DFT results

## MoSi₄W (P4/mmm), uniaxial [110] strain of +2%, laterally clamped
PBEsol results
mean distance to the nearest neighbour: 2.589 Å
shortest distance from Si to its first shell of neighbours: 2.571 Å
longest distance from Si to its first shell of neighbours: 2.662 Å

## FeLaSb₃ (Pbcm)
PBE results
lattice constant a: 13.19 Å
lattice constant b: 6.145 Å
lattice constant c: 6.101 Å

## MgO₂Zn (P3m1), under an applied pressure of 10 GPa
LDA results
mean electronic relative permittivity: 3.712
long-wavelength refractive index (mean over directions): 1.927

## MoSSe (P3̄m1)
PBE0@PBE results
calculated band gap: 1.69 eV
lab value: MoSSe (Janus 1H monolayer, P3m1): optical gap = 1.75 eV (monolayer, 77 K, photoluminescence)

## Li₈O₆Ti (P6₃cm), using the Li₈SiO₆ cell parameters
PBE+U results
calculated band gap: 4.58 eV

## CuNi (I4₁/amd)
PBE results
lattice constant a: 3.575 Å
lattice constant c: 7.070 Å
density: 8.985 g/cm³
mean distance to the nearest neighbour: 2.514 Å
shortest distance from Ni to its first shell of neighbours: 2.514 Å
longest distance from Ni to its first shell of neighbours: 2.528 Å

## Pb5Se3Te2 (C2/m), +1% biaxial strain in the (001) plane, other dimensions held
PBEsol results
mean distance to the nearest neighbour: 3.094 Å
shortest distance from Se to its first shell of neighbours: 3.042 Å
longest distance from Se to its first shell of neighbours: 3.126 Å

## BaO₆SrZr₂ (Pmm2), -1.5% [001] uniaxial strain
LDA results
electron effective mass: 0.50 electron masses

## La₂NbO₈Ta (P2), using the Lu₂TaNbO₈ cell parameters
LAK results
hole mass (harmonic mean over directions): 1.198 m_e

## high quartz (silica)
PBEsol results
calculated smallest direct gap: 5.718 eV
lab value: SiO2 (P42/mnm): optical gap = 8.75 eV (single crystal, 290 K, optical absorption threshold)

## Ga₄SSe₃ (P3m1)
rev-vdW-DF2 results
volume: 24.1 Å³ per atom

## lanthanum scandate (LaScO₃) (P3m1)
PBE results
remark: doubtful: the cell is unstable against strain in DFT
elastic constant C11: 181.7 GPa
elastic constant C12: 135.0 GPa
elastic constant C13: 63.51 GPa
elastic constant C33: 110.1 GPa
elastic constant C44: 54.12 GPa

## GeSi (P3m1), (0001) biaxial strain, ε_∥ = +1.6%, ε_⊥ = 0
GFN1-xTB (tight binding) results
remark: without LO-TO splitting
highest zone-center phonon: 403 cm⁻¹
lab value: Si0.5Ge0.5 (diamond-type random alloy, Fd-3m): highest zone-centre phonon = 490 cm⁻¹ (film, 300 K, Raman scattering)

## gamma-lithium arsenate (Pnma)
MACE-MPA-0+D3(BJ) (machine-learned potential) results
formation energy: -2.12 eV per atom
lab value: Li3AsO4 (Pmn21): formation enthalpy = -1702 kJ/mol (298 K, Barin's thermochemical tables)

## GaInSc₂Se₆ (R3), (0001) in-plane biaxial strain of +2%
r2SCAN results
energy relative to the unstrained cell: 7.001 meV/atom
mean in-plane stress, positive in tension: 2.327 GPa

## MgGeSSe (R3m)
LDA results
calculated band gap: 0.82 eV